DFT results

RbCuS (I4/mmm, no. 139), initially I4/mmm by MS-PBEl => V/N 35 A^3/atom
Cu3Au-type MnNi₃, uniaxially strained by -1% along [110] by DFT-HSE06 => V/N 12 A^3/atom [measured: unstrained MnNi3 (Pm-3m): volume = 11.60 Å³/atom (diffraction)]
CaLa₂In (P4/mmm, no. 123) by DFT-PBEsol => V/N 32 A^3/atom
MgScPdNi (F-43m, no. 216) by DFT-HSE06 => V/N 16 A^3/atom
TiSnS₄ (Cm, no. 8) by DFT (LDA) => V/N 20 A^3/atom
HfCo2Cu (P4/mmm) by rVV10 => V/N 13 A^3/atom
Rb₂AlF₆ (P-3m1, no. 164) by DFT (LDA) => V/N 14 A^3/atom
Al₂B₃N₄Sb (Imm2, no. 44) by PET-OMAD-S (machine-learned potential) => V/N 11 A^3/atom
Na2Pd3O4 (Immm), -2% uniaxial strain along [001] by MACE-MPA-0 (machine-learned potential) => V/N 12 A^3/atom
Ca₃SnF₂ (Cmcm, no. 63) by PET-MAD-S 1.6 (machine-learned potential) => V/N 23 A^3/atom
BaMgZnGa₂ (I-4m2, no. 119), uniaxially strained by +2% along [110] by r2SCAN+D3(BJ) => V/N 23 A^3/atom
In₂GaAlAs₃P (Cm, no. 8) by vdW-DF => V/N 27 A^3/atom
In4Se3S (R3m), at 2 GPa by HSE06+D3(BJ) => V/N 26 A^3/atom
Ti₅Ge (Cmmm, no. 65) by DFT-PBEsol => V/N 16 A^3/atom
Cd₂Hg₄STe₅ (P3m1, no. 156), uniaxially strained by +1.5% along [1-100] by r2SCAN+SOC => V/N 34 A^3/atom
WP₂ (C2/m, no. 12), +3% equibiaxial strain in (100) by PET-OMat-S (machine-learned potential) => V/N 16 A^3/atom [measured: unstrained WP2 (C2/m): volume = 14.60 Å³/atom (diffraction)]
Hg₂Zn₃S₂Te₃ (R3m, no. 160), +1% equibiaxial strain in (10-10) by DFT-HSE06 => V/N 28 A^3/atom
Lu2HfN3 (P-3m1) by PET-OMat-S (machine-learned potential) => V/N 13 A^3/atom
MnRh₂Si (Fm-3m, no. 225) by SevenNet-0 (machine-learned potential) => V/N 13 A^3/atom
YAg2GaSi (Cmcm) by DFT-PBEsol => V/N 18 A^3/atom
RhPd₅ (P4/mmm, no. 123), -2% equibiaxial strain in (100) by DFT-r2SCAN => V/N 14 A^3/atom
half-Heusler TiIrSb by DFT-r2SCAN => V/N 19 A^3/atom
Sr₃CaAg₈ (Cm, no. 8) by DFT-HSE06 => V/N 26 A^3/atom
YLuO₃ (Pnma, no. 62) by rev-vdW-DF2 => V/N 13 A^3/atom